At the MACE-MPA-0 (machine-learned potential) level, Ni2In [Fd-3m] shows a bulk elastic modulus of 119 GPa.

At the HSE06 hybrid DFT level, MgYAlSn2 [P3m1] shows a bulk elastic modulus of 57 GPa.

At the EAM (force field) level, WTa2Mo3 [Cmm2] shows a bulk elastic modulus of 245 GPa.

According to DFT (PBEsol), CuAlTe2 [I-42d] has a bulk elastic modulus of 58 GPa.

According to DFT (PBEsol), Na2SrSiO4 [I-42m] has a bulk elastic modulus of 75 GPa.

At the DFT (PBEsol) level, NbPtSi [Pnma] shows a bulk elastic modulus of 236 GPa.

According to DFT (PBEsol), oP10-FeB4 has a bulk elastic modulus of 292 GPa. In experiments on it, the bulk modulus is 252 GPa (orthorhombic Pnnm, 300 K, single crystal X-ray diffraction in diamond anvil cell).

At the PET-OMAD-S+D3(BJ) (machine-learned potential) level, Cs3RbPd2Te2Se2 [P1] shows a bulk elastic modulus of 29 GPa.

According to HSE03, TaGeP [P4/nmm] has a bulk elastic modulus of 176 GPa.

According to MACE-MPA-0 (machine-learned potential), PbPdPt2O6 [Cmmm] has a bulk elastic modulus of 155 GPa.

At the PET-OMat-S (machine-learned potential) level, InGa3BBi5 [R3m] shows a bulk elastic modulus of 37 GPa.

According to DFT (PBEsol), Sc2SbAs [P4/mmm] has a bulk elastic modulus of 80 GPa.

At the DFT (PBEsol) level, LaRu2Cu2C [P4/mmm] shows a bulk elastic modulus of 175 GPa.

At the DFT (PBEsol) level, TiMo2SiC4 [P3m1] shows a bulk elastic modulus of 191 GPa.

At the DFT (PBEsol) level, Mo2RuNi [P4/mmm] shows a bulk elastic modulus of 286 GPa.

At the SevenNet-l3i5 (machine-learned potential) level, Mo3Al [Cmcm] shows a bulk elastic modulus of 223 GPa.